{"formula": "Ga3(AsO4)(PO4)2", "sg": "I-4", "xc": "DFT-r2SCAN", "atomic volume [Å³ per atom]": 15}
{"formula": "lithium barium aluminum sulfide (LiBa2AlS4)", "sg": "P21/m", "xc": "r2SCAN+rVV10", "atomic volume [Å³ per atom]": 25}
{"formula": "Al4CrO5(OH)5", "sg": "P21/m", "xc": "r2SCAN+rVV10", "atomic volume [Å³ per atom]": 8}
{"formula": "sodium hafnium nitride (NaHf3N4)", "sg": "R-3m", "xc": "DFT-r2SCAN", "atomic volume [Å³ per atom]": 12}
{"formula": "lithium strontium copper phosphide (LiSr2CuP2)", "sg": "Pmmn", "xc": "DFT-r2SCAN", "atomic volume [Å³ per atom]": 21}
{"formula": "manganese bromide (MnBr3)", "sg": "R3", "xc": "r2SCAN+rVV10", "atomic volume [Å³ per atom]": 27}
{"formula": "cubic K2Sn2O3", "xc": "DFT-r2SCAN", "atomic volume [Å³ per atom]": 21, "observed": "K2Sn2O3 (R-3m): volume 21.28 Å³/atom (diffraction)"}
{"formula": "RbCdVSe4", "sg": "I-4", "xc": "r2SCAN+rVV10", "atomic volume [Å³ per atom]": 29}
{"formula": "cesium copper molybdenum selenide (CsCuMoSe4)", "sg": "I-4", "xc": "r2SCAN+rVV10", "atomic volume [Å³ per atom]": 28}
{"formula": "hafnium titanium oxide (HfTiO4)", "sg": "P21/c", "xc": "DFT-r2SCAN", "atomic volume [Å³ per atom]": 11}
{"formula": "Li2GaAlTe4", "sg": "I-4", "xc": "DFT-r2SCAN", "atomic volume [Å³ per atom]": 30}
{"formula": "Tl2PbSiTe4", "sg": "I-42m", "xc": "r2SCAN+rVV10", "atomic volume [Å³ per atom]": 33}
{"formula": "zirconium cobalt boride (ZrCo2B2)", "sg": "I4/mmm", "xc": "DFT-PBE", "atomic volume [Å³ per atom]": 10}
{"formula": "intermetallic CaLuRh4", "sg": "F-43m", "xc": "DFT-PBEsol", "atomic volume [Å³ per atom]": 17}
{"formula": "intermetallic NaLi5Sn2", "sg": "R3m", "xc": "DFT-PBEsol", "atomic volume [Å³ per atom]": 19}
{"formula": "zirconium platinum phosphide (ZrPtP)", "sg": "P-6m2", "xc": "DFT-PBE", "atomic volume [Å³ per atom]": 17}
{"formula": "radium lead arsenide (RaPb2As2)", "sg": "R-3m", "xc": "r2SCAN+rVV10", "atomic volume [Å³ per atom]": 33}
{"formula": "lithium strontium nitride (LiSrN)", "sg": "Pnma", "xc": "optB86b-vdW", "atomic volume [Å³ per atom]": 16}
{"formula": "strontium aluminum germanide (Sr3Al4Ge4)", "sg": "Immm", "xc": "DFT-r2SCAN", "atomic volume [Å³ per atom]": 24}
{"formula": "zincblende SnSb", "xc": "r2SCAN+rVV10", "atomic volume [Å³ per atom]": 39, "observed": "SnSb (Fm-3m): volume 28.79 Å³/atom (diffraction)"}
{"formula": "sodium iron arsenide (NaFe2As2)", "sg": "I4/mmm", "case": "NSP calculation", "xc": "DFT-r2SCAN", "atomic volume [Å³ per atom]": 16}
{"formula": "YInGe2Te6", "sg": "R3", "xc": "r2SCAN+rVV10", "atomic volume [Å³ per atom]": 33}
{"formula": "calcium indium iodide (Ca2In3I7)", "sg": "Immm", "xc": "optB86b-vdW", "atomic volume [Å³ per atom]": 41}
{"formula": "cesium mercury chloride (Cs2HgCl4)", "sg": "P21/c", "xc": "r2SCAN+rVV10", "atomic volume [Å³ per atom]": 34, "observed": "volume 34.84 Å³/atom (diffraction)"}